Computed values

According to r²SCAN+rVV10, RbBrClF (space group #8) has a V/N of 29.6 Å³ per atom.

According to HSE, NaSbO2 (space group #4) has a formation energy from the elements of -1.45 eV/atom.

According to r²SCAN+rVV10, CsNaMoSe4 (space group I-4) has a calculated band gap of 1.22 eV.

According to HSE, CsCu2O(OH) (space group Cm) has a calculated band gap of 2.38 eV.

According to r²SCAN, B2 YIr has a formation energy from the elements of -0.86 eV/atom. Experimentally, it has a formation enthalpy of -132 kJ/mol, or -0.683 eV/atom (powder, direct synthesis calorimetry at 1473 K).

At the r²SCAN, averaged at 300 K level, chalcopyrite CuGaS2 shows an average effective mass of holes of 0.91 m_0. When it is measured, the hole mass is 0.69 m_e (single crystal, Hall-effect analysis).

According to HSE, LiBiS2 (space group #227) has a calculated direct band gap of 2.69 eV and a density of 5.44 g/cc.

According to r²SCAN+rVV10, Rb2NaTlCl4 (space group #166) has a calculated band gap of 4.87 eV.

According to r²SCAN+rVV10, Li2YBi2 (space group #164) has a formation energy from the elements of -0.69 eV/atom.

According to GW (G0W0 from r²SCAN), BaSrHf2O6 (space group #44) has a calculated band gap of 6.04 eV.

According to r²SCAN, AcTe (space group #225) has a ρ(300 K) of 31.1 μΩ·cm.

At the GGA-PBEsol level, RhPdSi (space group P-62m) shows a total magnetic moment per atom of 0.00 μB/atom.

At the phonons alone in PBEsol, at 300 K level, Pt3HgTl2 (space group P6/mmm) shows a 300 K mean free path of conduction electrons of 11.2 nm.

At the r²SCAN level, Y2PtSe2 (space group #164) (remark: without LO-TO splitting) shows a top zone-centre optical mode of 209 cm-1.

At the r²SCAN+rVV10 level, alpha-PbO2-type SnO2 (space group Pbcn) shows a density of 7.08 g/cc, a signed distance to the hull of all other phases (positive above) of 14 meV atom⁻¹ and an E_coh of 4.99 eV/atom. In experiments on SnO2 (P42/mnm), the cohesive energy is 1381.1 kJ/mol (enthalpy of atomisation at 298.15 K). In experiments on SnO2 (tetragonal, P42/mnm), the density is 7 g/cm³.

According to r²SCAN with independent particles and HSE06's gap, where absorption reaches 1 per μm, BaHfS3 (space group Pnma) (remark: 0.84 eV above the gap) has a photon energy at which the absorption coefficient reaches 1 μm⁻¹ of 2.51 eV.

At the r²SCAN level, Te2S (space group #5) shows a density of 4.96 g/cc, a signed distance to the hull of all other phases (positive above) of 28 meV atom⁻¹ and an E_coh of 2.47 eV/atom.

At the r²SCAN level, YBi (space group #194) shows a total magnetic moment per atom of 0.00 μB/atom.

At the r²SCAN+D4 level, HgCl2 (space group #62) shows a density of 5.53 g/cc and a signed distance to the hull of all other phases (positive above) of -97 meV atom⁻¹. In experiments on it, the density is 5.44 g/cm³ (orthorhombic, 298 K).

At the r²SCAN level, AlSi2O4(PO4) (space group #1) shows a formation energy from the elements of -2.87 eV/atom.

According to r²SCAN+rVV10, CuAlSn2P4 (space group I-4) has an electron density-of-states effective mass of 0.70 m_0, a lightest principal electron mass of 0.31 m_0, a heaviest principal electron mass of 0.49 m_0, an energy of the next band above the CBM at the same k-point, relative to the CBM of 0.20 eV, a hole DOS mass of 1.00 m_0 and a hole effective mass in the lightest direction of 0.37 m_0.

At the r²SCAN+rVV10, for the best-conducting or the mean polarisation level, BaCu4As2 (space group #65) (remark: above a zero of ε1 at 1.58 eV that is too damped to count) shows an energy of the first plasmon for the polarisation of highest conductivity or averaged over polarisations of 13.19 eV.

According to r²SCAN+D4, LiSc(CN2)2 (space group #166) has a total magnetic moment per atom of 0.00 μB/atom.

According to r²SCAN+rVV10, NaInGeTe4 (space group I-4) has a formation energy from the elements of -0.42 eV/atom.